Calculated properties

* Hf5Sb3 (space group I4/mcm): DFT-LDA volume 20.6 Å³ per atom
* Ti7CdC6H2 (space group R-3m): DFT-LDA volume 9.9 Å³ per atom
* RbCu2TaTe4 (space group Ama2): r²SCAN+rVV10 volume 30.9 Å³ per atom
* Sr3TeO6 (space group R-3): r2SCAN meta-GGA volume 16.2 Å³ per atom [measured: Sr3TeO6 (P-1): volume 14.36 Å³/atom (296 K, diffraction)]
* Ba2Sr2O(O2)3 (space group Pmma): r²SCAN+rVV10 volume 16.6 Å³ per atom
* K2Ta2MoTeO12 (space group C2): HSE06 hybrid DFT volume 15.2 Å³ per atom
* V6MoS14 (space group P6_3/m): r²SCAN+D4 volume 17.8 Å³ per atom
* Ba7EuZr2Ti6O24 (space group R3m): r2SCAN meta-GGA volume 13.4 Å³ per atom
* CsKSc8Zr6N16 (space group P2/m): r2SCAN meta-GGA volume 12.8 Å³ per atom
* Mn16O48BrCl15 (space group Pm): HSE06+D3 volume 17.8 Å³ per atom
* Li4PtAg4Sn3 (space group P3m1): r2SCAN meta-GGA volume 17.3 Å³ per atom
* LiRhGeO4 (space group P4_122): HSE06 hybrid DFT volume 10.3 Å³ per atom
* Y3BO6 (space group Pnma): HSE06 hybrid DFT volume 13.0 Å³ per atom
* PbBiAl2O5F (space group P4_2/m): r2SCAN meta-GGA volume 13.0 Å³ per atom
* Ti5SiSb3 (space group P63/mcm): r2SCAN meta-GGA volume 17.6 Å³ per atom
* K2Li2BaNiAs2S2 (space group Pmma): r²SCANh volume 23.6 Å³ per atom
* V5Si14 (space group C2): r2SCAN meta-GGA volume 13.9 Å³ per atom
* SrB2C2 (space group I4/mcm): r2SCAN meta-GGA volume 11.8 Å³ per atom
* NaBiS2 (space group Fd-3m): r2SCAN meta-GGA volume 23.9 Å³ per atom
* Al3AsS3 (space group Pmn2_1): r²SCAN+rVV10 volume 22.2 Å³ per atom
* Ba2La12PdTe13 (space group R-3): r²SCAN+rVV10 volume 34.5 Å³ per atom
* LuAlO3 (space group Ia-3): r2SCAN meta-GGA volume 11.2 Å³ per atom
* Ba2In2Te3 (space group I2_13): r²SCAN+rVV10 volume 40.4 Å³ per atom
* Co2Ni13 (space group P-1): r2SCAN meta-GGA volume 10.5 Å³ per atom
* NiIrSb2 (space group Pnnm): r²SCAN+rVV10 volume 18.2 Å³ per atom
* Sr6Zn3Ga2Ge2Se16 (space group I2_13): r²SCAN+rVV10 volume 26.4 Å³ per atom
* wolframite-type MgMoO4: r2SCAN meta-GGA volume 10.9 Å³ per atom [measured: MgMoO4 (C2/m): volume 13.23 Å³/atom (293 K, diffraction)]
* YCoNi3B (space group P6/mmm): r2SCAN meta-GGA volume 12.4 Å³ per atom
* Cr3Sb5O16 (space group Cc): r²SCAN+U volume 11.3 Å³ per atom
* K2Na2BaSrO4 (space group P-3m1): r2SCAN meta-GGA volume 18.6 Å³ per atom
* HgGaO2 (space group C2/m): r2SCAN meta-GGA volume 14.0 Å³ per atom
* Cd2Al2Te5 (space group C2): r²SCAN+rVV10 volume 32.8 Å³ per atom